Calculated properties

[rev-vdW-DF2] AuFeOS in R3m, +2.4% equibiaxial strain in (0001), other strain components zero: average nearest-neighbor distance = 2.264 angstrom, shortest center-to-vertex distance in the Fe coordination polyhedron = 1.940 angstrom, longest center-to-vertex distance in the Fe coordination polyhedron = 1.940 angstrom
[GLLB-SC] beta-cristobalite silicon dioxide in Fd3̄m, at 1.5 GPa: electron effective mass m* = 0.61 m_0; vs measured: SiO2 (amorphous): electron mass 0.5 m_e (film, tunnelling effective mass, thermally grown thin oxide, Fowler-Nordheim tunnelling)
[LDA] CuCl in F-43m, on the lattice of CuBr: bulk modulus B0 = 34 GPa; vs measured: CuCl (F-43m): bulk modulus 38.1 GPa (powder, high-pressure neutron diffraction)
[r²SCAN] A15 Nb₃Pt in Pm3̄n, (111)-plane biaxial strain: -1.5%: near-Fermi-level density of states (DOS, window half-width ≈ 0.2 eV) = 1.161 states/eV per atom, strain-induced change in total energy = 7.181 meV per atom, average in-plane normal stress (+ tensile, − compressive) = -4.400 GPa
[rSCAN] Pb₃HfSnO₇ (lead hafnium tin oxide) in I4mm: electron effective mass m* = 0.50 m_0
[PBE] t-hafnium dioxide: average volume per atom = 11 Å³/atom; vs measured: HfO2 (P21/c): volume 11.53 Å³/atom (diffraction)
[PET-OMat-S (machine-learned potential)] Cu2CoNi in I-4m2: E_form = 0.1 eV atom⁻¹
[PBE+D3(BJ)] ReSSe in P6̄m2: C33 = 73.06 GPa, C44 = 25.44 GPa
[PBE+D2] AgSnN (silver tin nitride) in P6₃mc: near-Fermi-level density of states (DOS, window half-width ≈ 0.2 eV) = 0.043 states/eV per atom
[MACE-MPA-0 (machine-learned potential)] W-Mo compound WMo in Cmmm, ε_[001] = +1.5%, uniaxial: lowest q = 0 optical phonon frequency ν_opt (minus sign if imaginary) = 147.6 cm⁻¹
[PBEsol] Zn₂SeTe in P3m1, (112̄0)-plane biaxial strain: -1.5% (remark: without LO-TO splitting): highest Γ-point phonon frequency = 223 cm⁻¹
[GFN1-xTB (tight binding)] In₂PAs in P3m1 (remark: without LO-TO splitting): highest Γ-point phonon frequency = 342 cm⁻¹